Mg2Hg3Se5 in I-4m2, tetragonal / WC / directionally averaged hole effective mass (harmonic mean) 0.158 m₀
Cs3TeO4F in I4/mcm, tetragonal / r²SCAN (remark: doubtful) / directionally averaged hole effective mass (harmonic mean) 2.437 m₀
KMgIrCl6 in P312, trigonal, on the lattice of RbMgIrCl6 / r²SCAN (remark: doubtful) / directionally averaged hole effective mass (harmonic mean) 3.837 m₀
cuprite Cu2O, +4.5% shear strain between [110] and [001] / BEEF-vdW / directionally averaged hole effective mass (harmonic mean) 0.598 m₀ / E_strained − E_unstrained 0.863 meV atom⁻¹ / σ_shear 0.459 GPa [measured: unstrained Cu2O (cuprite, Pn-3m): hole mass 0.58 m_e]
Sr3N2 in C2/m, monoclinic, +3% uniaxial strain along [100], other dimensions held / PBEsol / directionally averaged hole effective mass (harmonic mean) 1.435 m₀ / E_strained − E_unstrained 3.663 meV atom⁻¹ / applied uniaxial stress (σ > 0 for tension) 1.835 GPa
SrHOBr in P63mc, hexagonal / PBEsol / directionally averaged hole effective mass (harmonic mean) 1.244 m₀
C2H4N2Se2 in P21/c, monoclinic, on the lattice of C2H4N2S2 / r²SCAN (remark: doubtful) / directionally averaged hole effective mass (harmonic mean) 1.967 m₀
Pb2SnZnTe4 in Pm / PBEsol / directionally averaged hole effective mass (harmonic mean) 0.313 m₀ / 50th-percentile optical transition energy 2.585 eV
Sn4GeTe5 in I4, tetragonal, +3% biaxial strain in the (001) plane, other dimensions held / PBEsol / directionally averaged hole effective mass (harmonic mean) 0.149 m₀ / E_strained − E_unstrained 20.50 meV atom⁻¹ / average in-plane normal stress (+ tensile, − compressive) 3.463 GPa
Y6MoO12 in R-3, rhombohedral / PBEsol (remark: doubtful) / directionally averaged hole effective mass (harmonic mean) 2.098 m₀
C10H24Cu2N4O8 in P-1, triclinic, at 2 GPa / HSE06+D3(BJ) (remark: not the ground state; doubtful) / directionally averaged hole effective mass (harmonic mean) 2.247 m₀
MoS3 in Pnma, orthorhombic / rev-vdW-DF2 / directionally averaged hole effective mass (harmonic mean) 0.949 m₀
Pb3MoO6 in C2/m, monoclinic, -3% biaxial strain in the (001) plane / PBEsol / directionally averaged hole effective mass (harmonic mean) 0.557 m₀ / 50th-percentile optical transition energy 3.977 eV / E_strained − E_unstrained 10.85 meV atom⁻¹ / average in-plane normal stress (+ tensile, − compressive) -3.852 GPa
CoPO in P213 / MGGAC / directionally averaged hole effective mass (harmonic mean) 1.867 m₀
PbGe2SSe2 in Imm2, orthorhombic / r²SCAN / directionally averaged hole effective mass (harmonic mean) 0.215 m₀
MgGeO2 in I4mm / r2SCAN+D3(BJ) / directionally averaged hole effective mass (harmonic mean) 0.999 m₀
BaAl2Mn2O8 in P-3, trigonal / r²SCAN (remark: doubtful) / directionally averaged hole effective mass (harmonic mean) 2.281 m₀
BaAlBO3F2 in P63/m, hexagonal, at 4 GPa / LMBJ (remark: doubtful) / directionally averaged hole effective mass (harmonic mean) 6.494 m₀
SnHfBr6 in C2/m, monoclinic / r2SCAN+D3(BJ) (remark: doubtful) / directionally averaged hole effective mass (harmonic mean) 0.448 m₀
BaAl2GeO6 in R-3, rhombohedral / r²SCAN (remark: doubtful: two programs disagree under PBEsol) / directionally averaged hole effective mass (harmonic mean) 1.906 m₀
YTaN2O in P21/c, monoclinic / r²SCAN (remark: doubtful) / directionally averaged hole effective mass (harmonic mean) 2.280 m₀
C12H4F4Cl2Se2 in P-1, triclinic / r2SCAN+D3(BJ)+SOC (remark: doubtful) / directionally averaged hole effective mass (harmonic mean) 1.051 m₀
C3IN in P21/m, monoclinic / vdW-DF-C09 (remark: doubtful: it relaxed to a cell whose proportions differ from the given one's by over 8%) / directionally averaged hole effective mass (harmonic mean) 1.668 m₀
CaSc2SiO6 in Cc, monoclinic / PBEsol (remark: doubtful) / directionally averaged hole effective mass (harmonic mean) 2.750 m₀